DFT results

| formula | symmetry | theory | result | experiment |
|---|---|---|---|---|
| rhombohedral GdRhF6 | R-3, rhombohedral | PBE | volumetric mass density 4.50 g/cc; ΔE vs. competing phases 24 meV/atom; energy of cohesion 4.81 eV/atom | - |
| TaOsGe | F-43m | r2SCAN | shear modulus μ 47 GPa; modulus of elasticity 132 GPa | - |
| orthorhombic Rb2LiLuSb2 | Ibam, orthorhombic | HSE06 | calculated band gap E_g 1.7 eV | - |
| trigonal potassium aluminum hydride | P3221, trigonal | r2SCAN | volumetric mass density 0.97 g/cc; ΔE vs. competing phases 25 meV/atom; energy of cohesion 2.55 eV/atom | KAlH4 (Pnma): density = 1.24 g/cm³ |
| Ca2La4Bi3 | I4/mmm | r2SCAN | E_form -0.9 eV/atom | - |
| allabogdanite (Fe2P) | Pnma | r2SCAN | mean atomic volume 11 Å³ per atom | Fe2P (P-62m): volume = 11.42 Å³/atom (85 K, diffraction) |
| rhombohedral Rb3Ag3Sb2 | R-3m, rhombohedral | HSE06 | mean atomic volume 35 Å³ per atom | - |
| tetragonal LaCuAu2Si | I4mm, tetragonal | r2SCAN | shear modulus μ 28 GPa; modulus of elasticity 78 GPa | - |